Simulation summary

r²SCAN gives silver aluminum oxide (Ag$_3$AlO$_4$) (P$\bar{4}$3n, #218) a V/N of 12.8 A^3/atom.
r²SCAN gives potassium niobium oxide (KNb$_{13}$O$_{33}$) (P1, #1) a V/N of 13.7 A^3/atom.
r²SCAN predicts that tungsten platinum carbide (W$_3$Pt$_2$C$_2$) (P6$_3$/mmc, #194) has a V/N of 12.6 A^3/atom.
r²SCAN predicts that Ge$_2$Ta$_2$O$_9$ (C2/c, #15) has a V/N of 10.6 A^3/atom.
HSEsol predicts that Ag15MgCd8AlGe7Se32 (P1) has a V/N of 25.7 A^3/atom.
r2SCAN+rVV10 predicts that LiAgIn2Se4 (P2/m) has a V/N of 21.9 A^3/atom.
r2SCAN+U+rVV10 gives Mn(SO$_4$)$_2$ (P$\bar{3}$, #147) a V/N of 11.6 A^3/atom.
r2SCAN+rVV10 gives KZr6Te2 (I4/mmm) a V/N of 25.1 A^3/atom.
r²SCAN gives GdAg8Hg15ZnB7Se32 (P-4) a V/N of 24.6 A^3/atom.
r²SCAN predicts that Tb$_2$MgNi$_9$Ga$_3$B$_3$ (R$\bar{3}$m, #166) has a V/N of 12.6 A^3/atom.
As measured, TiGeSb (P4/nmm) has a volume of 18.76 Å³/atom (295 K, diffraction). r²SCAN predicts that TiGeSb (P4/nmm, #129) has a V/N of 18.8 A^3/atom.
r²SCAN gives scandium zirconium nitride (Sc$_2$ZrN$_3$) (Immm, #71) a V/N of 11.6 A^3/atom.